DFT results

| Compound | Space group | System | Functional | Result | experiment |
|---|---|---|---|---|---|
| CsZn2I5 | C2 | - | HISS+SOC | calculated lowest direct band-gap energy E$_{dir}$ 4.239 eV; reciprocal of the direction-averaged inverse hole effective mass 0.896 m_e | - |
| BaCaSbH | P6$_{3}$mc | - | DD-RSH-CAM | calculated lowest direct band-gap energy E$_{dir}$ 2.492 eV | - |
| W$_{2}$CrSe$_{4}$Te$_{2}$ | P3m1 | +0.75% biaxial strain in the (0001) plane | evGW@r2SCAN | calculated lowest direct band-gap energy E$_{dir}$ 0.638 eV | - |
| B2S2O9 | C2 | at 1.5 GPa | DD-RSH-CAM | calculated lowest direct band-gap energy E$_{dir}$ 12.67 eV | - |
| aluminum gallium niobium oxide (AlGaNb$_{2}$O$_{8}$) | Cm | - | GW (G₀W₀@r2SCAN) | calculated lowest direct band-gap energy E$_{dir}$ 5.824 eV | - |
| KTlCdSnSe$_{4}$ | I222 | on the lattice of KTlCdSnTe4 | OFR2 | calculated lowest direct band-gap energy E$_{dir}$ 2.080 eV | - |
| barium vanadium oxide (Ba$_{3}$V$_{2}$O$_{8}$) | R-3m | -1% biaxial strain in the (0001) plane | evGW@r2SCAN | calculated lowest direct band-gap energy E$_{dir}$ 7.431 eV | unstrained Ba3V2O8 (R-3m): optical gap 3.57 eV (powder, diffuse reflectance edge) |
| YHfNO$_{2}$ | I2$_{1}$2$_{1}$2$_{1}$ | at 20 GPa | DSH | calculated lowest direct band-gap energy E$_{dir}$ 4.801 eV | - |
| Ac$_{2}$HfN$_{2}$Te$_{2}$ | I4/mmm | - | revPBE0 | calculated lowest direct band-gap energy E$_{dir}$ 2.208 eV; median optical transition energy 6.191 eV | - |
| Ag$_{2}$HfSeO$_{6}$ | Fm-3m | - | TASK | calculated lowest direct band-gap energy E$_{dir}$ 2.355 eV | - |
| 3R-YCuO$_{2}$ | - | +1% biaxial strain in the (0001) plane | B3LYP | calculated lowest direct band-gap energy E$_{dir}$ 4.544 eV | - |
| Na2PtC6N6 | P-31m | +1.5% biaxial strain in the (0001) plane, other dimensions held | HSE06 hybrid DFT | calculated lowest direct band-gap energy E$_{dir}$ 7.252 eV; strain energy E$_{s}$ 0.524 meV per atom; average in-plane stress (tensile positive) 0.565 GPa | - |
| sodium gold arsenide (Na$_{5}$AuAs$_{2}$) | R-3m | - | evGW0@PBEsol | calculated lowest direct band-gap energy E$_{dir}$ 1.603 eV | - |
| Ba$_{3}$Be$_{3}$As$_{2}$PH$_{3}$ | R3 | +0.8% biaxial strain in the (10-10) plane | HSE06 hybrid DFT | calculated lowest direct band-gap energy E$_{dir}$ 2.658 eV; strain energy E$_{s}$ 0.853 meV per atom; average in-plane stress (tensile positive) 1.030 GPa | - |
| CTe$_{2}$ | Pnma | - | rev-vdW-DF2 | calculated lowest direct band-gap energy E$_{dir}$ 1.239 eV | - |
| strontium zirconium nitride (SrZrN$_{2}$) | R-3m | - | M08-HX | calculated lowest direct band-gap energy E$_{dir}$ 4.042 eV | - |